First-principles data

Within PET-MAD-S 1.6 (machine-learned potential), Zr3Hf2TiPd6 (Cmmm) is found to have a V/N of 18.2 Å³ per atom.
Within SevenNet-0 (machine-learned potential), trigonal In$_2$Ga$_2$N$_3$As (P3m1) is found to have a V/N of 16.8 Å³ per atom.
Within EAM (force field), monoclinic NiPdTi$_2$ (Pm) (remark: doubtful) is found to have a V/N of 15.6 Å³ per atom.
Within HSE06+D3, trigonal InSnSe$_3$ (P$\bar{3}$1m) is found to have a V/N of 28.3 Å³ per atom.
Within HSE06 hybrid DFT, cubic In$_2$Ir$_2$O$_7$ (Fd$\bar{3}$m) is found to have a V/N of 11.3 Å³ per atom.
Zn4Cd3InGa4 (I4mm) was studied in vdW-DF3-opt2, where its V/N equals 19.1 Å³ per atom.
tetragonal Mg$_3$MnO$_4$ (I4/mmm) was studied in SevenNet-0 (machine-learned potential) (remark: not the ground state), where its V/N equals 10.2 Å³ per atom.
Within r2SCAN meta-GGA, CrB-type YGe is found to have a V/N of 22.7 Å³ per atom.
tetragonal FeAgO$_4$ (I4$_1$/a) was studied in DFT (PBEsol), where its V/N equals 11.4 Å³ per atom.
tetragonal Ta$_3$VPd$_4$ (I4mm) was studied in PET-OMat-S (machine-learned potential), where its V/N equals 16.2 Å³ per atom.
MgBiO3 (R-3) was studied in DFT (PBEsol), where its V/N equals 13.5 Å³ per atom.
Within r2SCAN meta-GGA, tetragonal Sc$_4$Ti$_4$SiGe$_3$ (I4mm) is found to have a V/N of 18.5 Å³ per atom.
triclinic Ta$_4$Pd (P$\bar{1}$) was studied in PET-MAD-S 1.6 (machine-learned potential), where its V/N equals 17.4 Å³ per atom.
cubic NaAg$_3$ZrS$_4$ (P$\bar{4}$3m) was studied in Hartree-Fock, where its V/N equals 32.0 Å³ per atom.
Within r2SCAN meta-GGA, hexagonal YPdZn (P$\bar{6}$2m) is found to have a V/N of 19.5 Å³ per atom.
hexagonal Ba$_2$Zn$_2$SiSn (P$\bar{6}$m2) was studied in PET-OMAD-S (machine-learned potential), where its V/N equals 28.3 Å³ per atom.
Within r2SCAN meta-GGA, BaAgZn2 (R-3m) is found to have a V/N of 25.7 Å³ per atom.
Within EAM (force field), monoclinic W$_5$Mo$_7$ (C2/m) is found to have a V/N of 15.8 Å³ per atom.
Within r2SCAN meta-GGA, SrNi2ZnF8 (Cmmm) is found to have a V/N of 13.0 Å³ per atom.
Within r2SCAN+rVV10, rhombohedral strontium nitride hydride (R$\bar{3}$m) is found to have a V/N of 19.5 Å³ per atom.
Within r2SCAN meta-GGA, CsHg (P-1) is found to have a V/N of 48.8 Å³ per atom.
Mg5Ag6Cd (C2/m) was studied in r2SCAN meta-GGA, where its V/N equals 18.1 Å³ per atom.
Bi4SnSiO10 (Cm) was studied in SevenNet-0+D3(BJ) (machine-learned potential), where its V/N equals 14.8 Å³ per atom.
Within r2SCAN meta-GGA, orthorhombic HfRhSi (Pnma) is found to have a V/N of 15.6 Å³ per atom.
half-Heusler TiCoAs (F-43m) was studied in SevenNet-l3i5+D3(BJ) (machine-learned potential), where its V/N equals 14.4 Å³ per atom.
Within HSE06+D3, monoclinic Sb$_2$AsSe$_2$ (C2/m) is found to have a V/N of 26.0 Å³ per atom.
Ga3Bi (P63/mmc) was studied in PET-OMAD-S (machine-learned potential), where its V/N equals 21.8 Å³ per atom.
tetragonal titanium(II) telluride (P4/nmm) was studied in rev-vdW-DF2 (remark: doubtful: it relaxed to a cell whose proportions differ from the given one's by over 8%), where its V/N equals 22.2 Å³ per atom. Experimentally, TiTe (P63/mmc) has a volume of 20.34 Å³/atom (diffraction).
Within DFT (PBEsol), monoclinic Tl$_2$ZrBr$_6$ (C2/m) is found to have a V/N of 31.7 Å³ per atom.
Within SevenNet-l3i5 (machine-learned potential), orthorhombic La$_3$Ni$_2$Ge$_2$ (Immm) is found to have a V/N of 23.8 Å³ per atom.
Within SevenNet-0 (machine-learned potential), Sn2BiSbSe5 (Cm) is found to have a V/N of 30.0 Å³ per atom.
Within DFT (PBEsol), cubic NbW (Fd$\bar{3}$m) is found to have a V/N of 16.4 Å³ per atom.